Q: What does HSE give for CoLa2MgC (P4/mmm) (at a pressure of 8 GPa)?
A: The calculated VBM–CBM gap is 0.00 eV.

Task: estimate the PET-MAD-S 1.6 (machine-learned potential) result for Na2CsPO4 (I-42m) (in the unit cell of CsNa2VO4).
Answer: polycrystalline shear modulus in the Voigt-Reuss-Hill approximation 16.26 GPa, isotropic Young's modulus in the Voigt–Reuss–Hill (VRH) scheme 42.27 GPa, C11 64.21 GPa, C12 27.96 GPa, C13 19.73 GPa and C33 55.70 GPa

Q: What does PET-OMat-S (machine-learned potential) give for InV2Ge (P4/mmm)?
A: The polycrystalline shear modulus in the Voigt-Reuss-Hill approximation is 41.22 GPa, the isotropic Young's modulus in the Voigt–Reuss–Hill (VRH) scheme is 108.5 GPa, the C11 is 154.0 GPa, the C12 is 73.63 GPa, the C13 is 77.83 GPa and the C33 is 122.7 GPa.

Task: estimate the PBE+U result for IrFeBa2O6 (P-3m1).
Answer: formation energy per atom -2.22 eV/atom

Q: What does rVV10 give for FeRuMg2O6 (R3) (R3 configuration, 23% heteroatomic pairs) (remark: doubtful)?
A: The largest atomic spin magnetic moment is 2.693 μB.

Task: estimate the rMS-RPBEl result for InAu4Y (Cmmm) (remark: doubtful: it includes the strain energy of another functional's geometry).
Answer: formation energy per atom -0.49 eV/atom

Q: What does r²SCAN give for C3Se2 (Cmce)?
A: The average electron effective mass is 1.06 m0.

Task: estimate the GGA-PBEsol result for Ge5SnS5Se (P3m1) (at 4.5 GPa).
Answer: lattice constant a 3.754 Å, cell length c 18.62 Å, volumetric mass density 5.270 g/cc, average nearest-neighbor distance 2.625 Å, shortest S–X distance (X in the first shell) 2.589 Å and maximum first-shell S–neighbour separation r_max 2.762 Å

Task: estimate the HSE06+D3 result for C9H9NO2 (P-1) (+1.2% biaxial strain in the (001) plane).
Answer: maximum first-shell N–neighbour separation r_max 1.024 Å and out-of-plane strain normal to (001) -0.457 %

Q: What does GGA-PBEsol give for Au2CuPbTe4 (I-42m) (remark: without LO-TO splitting)?
A: The ω_max(Γ) is 188 cm-1.

Task: estimate the r²SCAN result for white tin (tin) (+2.4% uniaxial strain parallel to [001]).
Answer: cell volume per atom 28.0 Å³ per atom
When unstrained Sn (I41/amd) is measured, the volume is 27.05 Å³/atom (diffraction).

Task: estimate the GGA-PBEsol result for PoCl2 (P4/mmm) (started as Pmmm).
Answer: formation energy per atom -0.33 eV/atom

Q: What does GGA-PBEsol give for YB2C2 (P4/mbm)?
A: The cell volume per atom is 10.0 Å³ per atom.

Task: estimate the vdW-DF2 result for In2CrSe2S2 (Imma) (ferromagnetic configuration).
Answer: D(E) averaged from about 0.4 eV below to about 0.4 eV above EF 0.378 states/eV per atom, degree of spin polarisation around EF -1.72 % and largest atomic spin magnetic moment 3.068 μB

Task: estimate the HSE result for TaLaN2O (Fmmm) (biaxially strained by -1.5% in the (001) plane).
Answer: cell volume per atom 12.7 Å³ per atom

Task: estimate the r²SCAN result for K2CaSe2 (P-3m1) (biaxially strained by -0.8% in the (10-10) plane).
Answer: strain energy Es 0.534 meV/atom and average in-plane normal stress (+ tensile, − compressive) -0.297 GPa

Task: estimate the r²SCAN result for Zn2Hg3Mg2Se7 (R3m).
Answer: orientationally averaged effective hole mass (harmonic average) 0.206 m0

Q: What does PET-OMat-S (machine-learned potential) give for IrCo2TiSi5 (P3m1)?
A: The polycrystalline shear modulus in the Voigt-Reuss-Hill approximation is 50.60 GPa, the isotropic Young's modulus in the Voigt–Reuss–Hill (VRH) scheme is 138.0 GPa, the C11 is 224.1 GPa, the C12 is 126.4 GPa, the C13 is 144.5 GPa and the C33 is 240.6 GPa.

Q: What does PBEsol+DMFT give for Co8Ru (I4/mmm)?
A: The largest long-lived d-shell local moment in the paramagnetic state is 0.545 μB, the maximum instantaneous local moment of a d shell is 1.573 μB and the quasiparticle mass enhancement factor m*/mb is 1.897.

Task: estimate the r2SCAN+rVV10 result for C22H12S4 (P-1) (at a pressure of 3 GPa).
Answer: cell volume per atom 9.4 Å³ per atom
Experimentally, C22H12S4 (P-1) at ambient pressure has a volume of 10.92 Å³/atom (93 K, diffraction).

Task: estimate the GGA-PBEsol result for Ni6ZnIn (P-6m2) (no spin).
Answer: D(E) averaged from about 0.2 eV below to about 0.2 eV above EF 1.623 states/eV per atom and E − E(FM start) 9.73 meV per Ni atom

Task: estimate the DFT-LDA result for PtTiZrHfS8 (P2/m) (remark: doubtful: it includes the strain energy of another functional's geometry).
Answer: formation energy per atom -1.28 eV/atom

Task: estimate the r²SCAN result for Sn3PdP4 (Pmm2).
Answer: cell volume per atom 24.5 Å³ per atom

Task: estimate the PET-OMat-S (machine-learned potential) result for PbZnCu4 (P-1).
Answer: cell volume per atom 15.2 Å³ per atom